DFT results

formula; symmetry; experiment; theory; computed bandgap [eV]
trigonal ordered Ga0.5In0.5N; P3m1; Ga0.5In0.5N (alloy, wurtzite, P63mc): band gap 1.75 eV (film, 295 K, optical absorption); SCAN; 0.6